Calculated properties

Formula; Symmetry; Case; Theory; Remark; Theoretical band gap [eV]; lab value
MoNiSi2; #8; -; optB88-vdW; -; 0.0; -
Ga4AlSb5; Imm2; +4.5% shear strain between [001] and [010]; PBEsol; doubtful: the gap is so narrow that the bands may be crossed or inverted; 0.1; Al0.2Ga0.8Sb (alloy, F-43m): band gap = 0.94 eV (300 K, cast ingot, p-type 8.6e17 to 2.8e18 cm-3, optical)
Sn3MnO; Pm-3m; -; r2SCAN; -; 0.0; -
Na2SiTeO6; R3; -; HSE06; -; 5.3; -
CaAgZnSi2; I-4m2; +3% biaxial strain in the (001) plane; PBEsol; -; 0.0; -
Li2O; #225; -; LDA; -; 4.8; band gap = 8.0 eV (single crystal)
Ga2PbBr6; #146; -; HSE06+D3; -; 3.4; -
C2HgN2S2; C2/m; at 1 GPa; DD-RSH-CAM; -; 4.6; -
RuAl2; Fddd; -; LDA; doubtful: the gap is so narrow that the bands may be crossed or inverted; 0.1; band gap = 0.3 eV (polycrystal, 95% dense, Arrhenius fit of resistivity above 500 K)
CdHgZnS3; #44; -; HSE06; -; 1.7; -
wurtzite BP; -; -3.6% strain along [0001], no Poisson relaxation; GW (G0W0@r2SCAN); -; 1.7; unstrained BP (adamantine, F-43m): band gap = 2.0 eV (300 K)
W; Pm-3n; -0.5% uniaxial strain along [110]; r2SCAN; -; 0.0; unstrained W (β, Pm-3n): band gap = 0 eV (a metal, no gap)
HfNbP; #189; -; revTPSS; -; 0.0; -
VCu; #221; -; HSE06; -; 0.0; -
CsCa4As3; #123; -; TPSS; -; 0.6; -
TlGaSSe; #12; under uniaxial strain of -3% in the [100] direction; HSE06; -; 0.9; -
delafossite LaCuO2; #166; biaxial ε∥ = +1.2%, (0001) plane; DD-r2SCANH; -; 4.5; -
CrIr5; Cmmm; on the lattice of CrCu5; HSEsol; -; 0.0; -
ScAsS4; P-1; -; rVV10; -; 0.9; -
MgHfO3; #63; -; mBEEF; -; 4.1; -
ZnCd2Al3Bi3S3; Cm; -; LDA; -; 0.0; -
Mn2Co3Ga; #65; -; AM05; -; 0.0; -
Y2TiRh3; #123; at the lattice parameters of Sc2TiRh3; r2SCAN+SOC; -; 0.0; -
ScIrFeGa; #216; -; HSE06; -; 0.0; -
Rh3Sn; I4/mmm; -; rSCAN; -; 0.0; -
Ba2LaRuO6; #148; -; HISS; not the ground state; 3.2; -
KInW2O8; P-3m1; -; evGW0@r2SCAN; -; 7.1; -
ordered MnGe0.5Si0.5As2; #82; -; LAK; not the ground state; 0.0; -
AlGa3P2AsSb; Pmm2; -; PBEsol; -; 0.5; -
Ti2V3S4Se6; #156; at the lattice parameters of Ti2Sn3S4Se6; r2SCAN+rVV10; -; 0.0; -
ordered In0.25Ga0.75As0.25Sb0.75; #8; under 6 GPa pressure; HISS+SOC; -; 0.0; -
HfNb2Mo5; #139; -; r2SCAN; -; 0.0; -